{"compound": "CaGa2Se4", "space_group": "P-42m", "method": "TM", "E_form [eV atom⁻¹]": -0.88}
{"compound": "Cs2KRbCa4Sb4", "space_group": "I4mm", "method": "LDA", "conduction-band effective mass [m_e]": 0.58}
{"compound": "MgLa2HfO6 (magnesium lanthanum hafnium oxide)", "space_group": "C2/m", "method": "PBEsol", "conduction-band effective mass [m_e]": 1.26}
{"compound": "PtTe", "space_group": "R-3m", "system": "-0.8% biaxial strain in the (0001) plane", "method": "optB88-vdW", "remark": "without LO-TO splitting", "highest phonon wavenumber at q = 0 (without LO–TO splitting) [cm⁻¹]": 166, "experiment": "PtTe (R-3m): highest zone-centre phonon = 185.1 cm⁻¹ (film, Raman)"}